DFT results

Rb2LaYO4 in P2/m by vdW-DF-cx → volume per atom 18.2 Å^3/atom
PuRh2Si2 in I4/mmm, +2% biaxial strain in the (100) plane by r2SCAN (remark: not the ground state) → volume per atom 16.9 Å^3/atom
Mg4Zn3O7 in R-3m by MACE-MPA-0 (machine-learned potential) → volume per atom 9.9 Å^3/atom
As2SSe2 in C2/m, #12, external pressure of 0.5 GPa by PET-OMAD-S+D3(BJ) (machine-learned potential) → volume per atom 20.4 Å^3/atom
nickel(II) orthosilicate spinel, under biaxial strain of +1% in the (001) plane by PBEsol → volume per atom 9.3 Å^3/atom; vs measured: unstrained Ni2SiO4 (Fd-3m): volume = 9.30 Å³/atom (293 K, diffraction)
ZrRuCo4 in F-43m, #216 by PBEsol → volume per atom 12.4 Å^3/atom
CaNi2AlGa in I-4m2, #119 by MACE-MPA-0 (machine-learned potential) → volume per atom 16.9 Å^3/atom
Hf2ZrSiSe8 in P-42m, #111 by LDA → volume per atom 21.7 Å^3/atom